PBE run on baddeleyite-type TaNO(001), 10.3-Å-thick slab finished: E_surf = 1.56 J m-2
RPBE run on hexagonal Na3Sb [P63/mmc], (10-10) surface, 9.2 Å film (remark: doubtful: it includes the strain energy of another functional's geometry) finished: E_surf = 0.63 J m-2
PBE run on ZnSiO3 [Cm], neutral O vacancy (site 4 of 6), 40-atom cell, from the pure elements (remark: doubtful: the cells may differ in a second way, such as a distortion that only some of them made, so their differences needn't come from the stated change) finished: formation energy = 5.18 eV
PBEsol run on SrCl2 [P-62m] finished: one-third of the trace of the high-frequency dielectric tensor = 3.390, long-wavelength index of refraction (isotropic average) = 1.841, refractive index difference ne − no = -0.019 [lab value: SrCl2 (Fm-3m): electronic permittivity 2.86 (Lorentz-oscillator analysis of infrared reflectivity), refractive index 1.65 (at 589 nm)]
LDA run on tetragonal CaNi2Si2(100) [I4/mmm], 8.0-Å-thick slab finished: density of states within about 0.2 eV of the Fermi energy = 0.531 states/eV per atom
PBEsol run on trigonal Cu2InAlSe4 [P-3m1], neutral aluminum vacancy (VAl), calculated in a cell of 32 atoms finished: calculated highest occupied to lowest unoccupied eigenvalue gap = 0.000 eV
BLYP run on cubic WSBr [F-43m], niobium substitutional on tungsten (NbW), 1 of 8 replaced finished: calculated largest spacing between adjacent energy levels near the Fermi level = 0.515 eV, calculated highest occupied to lowest unoccupied eigenvalue gap = 0.041 eV
SCAN run on Cs [Im-3m] finished: atomic volume = 118.1 Å^3/atom [lab value: volume 110.45 Å³/atom (5 K, diffraction)]
PBE run on rhombohedral ordered Ba0.5Sr0.5F2(11-20) [R-3m], 6.4-Å-thick slab finished: IP = 6.17 eV
PBEsol run on hexagonal MgS [P63mc], neutral magnesium vacancy (VMg) (site 2 of 4), supercell size: 48 atoms, chemical potential limit: Mg-rich finished: formation energy = 6.24 eV
PW91 run on monoclinic Cu6AsPS8 [Pm] (remark: doubtful: it includes the strain energy of another functional's geometry) finished: formation energy per atom = -0.25 eV per atom
RPBE+D3(BJ) run on CsCl-type CsI [Pm-3m], (110) surface, 19.1 Å film finished: IP = 4.88 eV [lab value: CsI (Pm-3m): ionisation energy 6.45 eV (photoelectric threshold)]
PET-OMat-S+D3(BJ) (machine-learned potential) run on monoclinic LiAg3Cl4 [C2/m] finished: Voigt–Reuss–Hill shear modulus = 10.31 GPa, isotropic Young's modulus in the Voigt–Reuss–Hill (VRH) scheme = 28.69 GPa
HSE06@PBE run on orthorhombic GeHfO4(100) [Cmmm], 6.6-Å-thick slab finished: calculated energy band gap = 3.25 eV
PBE run on monoclinic GaAlO3 [Cm], nitrogen substitutional on oxygen (NO) (next to 3 Ga), 8.33% N-doped finished: net spin magnetisation per cell = 1 μ_B, highest spin magnetic moment among all atomic sites = 0.927 μ_B
PBE run on trigonal ordered Mg0.25Zn0.75O(11-20) [P3m1], 6.6-Å-thick slab finished: mean nearest-neighbor separation = 1.927 Å, film thickness t from the outermost nuclear positions = 5.002 Å, minimum nearest-neighbour distance = 1.877 Å
MACE-MPA-0+D3(BJ) (machine-learned potential) run on rhombohedral Sb2SSeTe [R3m] finished: atomic volume = 26.6 Å^3/atom
PBE run on orthorhombic MoRuAl4 [Cmmm] finished: minimum optical phonon frequency ω_min at the Γ point (imaginary modes negative) = -88.92 cm⁻¹
MACE-MPA-0 (machine-learned potential) run on monoclinic Co4NiSi10 [C2/m], neutral silicon vacancy (VSi) (site 3 of 5), 45-atom host supercell, chemical potentials taken from the elemental phases finished: formation energy = 1.77 eV
EAM (force field) run on monoclinic W3Mo4 [C2/m] finished: bulk elastic modulus = 294 GPa
PET-OMat-S (machine-learned potential) run on hexagonal W2MoC3 [P-6m2], boron substitutional on carbon (BC) (next to 6 W), 1 of 12 replaced finished: substitution energy = 0.47 eV
PBEsol run on rhombohedral Pb2SnCd2S5(11-20) [R3m], 4.0-Å-thick slab finished: mean nearest-neighbor separation = 2.562 Å, film thickness t from the outermost nuclear positions = 2.229 Å, minimum nearest-neighbour distance = 2.513 Å
PBE+D3(BJ) run on monoclinic SnPtSe4 [C2/m] finished: lattice parameter a = 12.73 Å, cell length b = 3.812 Å, cell length c = 6.581 Å, density = 7.613 g/cm³, mean nearest-neighbor separation = 2.564 Å, interaxial angle β in the conventional cell = 120.7 degrees
PBEsol run on monoclinic Fe3Ni2(100) [C2/m], 5.7-Å-thick slab finished: E_surf = 2.50 J m-2